Calculations on HfZrO4 (P-4m2) (+3% uniaxial strain along [110], other dimensions held) with SCAN yield a calculated band gap E_g of 4.44 eV.
Calculations on CdPbS2 (Cm, no. 8) with PBE yield a lattice parameter a of 21.11 Å, a unit-cell parameter b of 4.069 Å, a lattice parameter c of 7.048 Å, a volumetric mass density of 6.695 g/cm^3, an average nearest-neighbor distance of 2.807 Å and a lattice angle β of the conventional cell of 109.4 degrees.
With EAM (force field), we obtain for NiCoFe2 (Pmm2, no. 25) (remark: doubtful: it relaxed to a cell whose proportions differ from the given one's by over 8%) a lowest zone-centre optic mode frequency (negative when imaginary) of 73.66 cm^-1.
With PBE+D3(BJ), we obtain for CuAl3 (I4/mmm, no. 139) a DOS at the Fermi level of 0.334 states/eV per atom and a Fermi velocity averaged over the Fermi surface of 12.83 10⁵ m/s.
Calculations on Co5MnEr3 (R-3, no. 148) with PBE yield a volume of 16.2 Å^3/atom.
Calculations on a 2D form of zinc chloride (ZnCl2) with r2SCAN+rVV10 yield a calculated band gap E_g of 5.34 eV.
Calculations on cubic barium zirconate with PET-OMAD-S (machine-learned potential) yield an aggregate compressional wave velocity V_P of 6.635 km/s, an aggregate shear-wave velocity V_S of 3.842 km/s and a θ_D^el of 519.0 K. Measurements on it find a Debye temperature of 544 K (from elastic constants, ultrasonic pulse echo).
With PBE, we obtain for ordered KCl0.5Br0.5 (P4/mmm, no. 123) (at 4.5 GPa) a calculated direct band gap of 5.204 eV.
With PBE+D3(BJ), we obtain for Ag2H2PCl (Pm, no. 6) (-1% biaxial strain in the (100) plane) a volume of 17.3 Å^3/atom.
With r2SCAN, we obtain for Ga6AlSb7 (Imm2) (at 6 GPa) a calculated direct band gap of 1.139 eV.
Calculations on a 2D form of iron(II) bromide (FeBr2) (on the lattice of CuBr2) with optB88-vdW yield a vacuum work function of 5.73 eV.
With PBE, we obtain for aluminum diboride (AlB2) (P6/mmm, no. 191) (-3% biaxial strain in the (0001) plane) a lowest zone-centre optic mode frequency (negative when imaginary) of 323.1 cm^-1.
With PBE, we obtain for ordered Sc0.75Al0.25N (Cmmm, no. 65) (+1% uniaxial strain along [001]) a volume of 10.9 Å^3/atom.
With r2SCAN, we obtain for Mn3Cr4KO12 (Im-3, no. 204) a magnetization M of 1.10 μ_B/atom.
With MACE-MPA-0 (machine-learned potential), we obtain for Pb2HgTeO6 (Fm-3m, no. 225) (remark: without LO-TO splitting) a highest phonon wavenumber at q = 0 (without LO–TO splitting) of 710 cm^-1.
Calculations on Hg3S2Se (P3m1, no. 156) with PBE0 yield a calculated band gap E_g of 0.64 eV.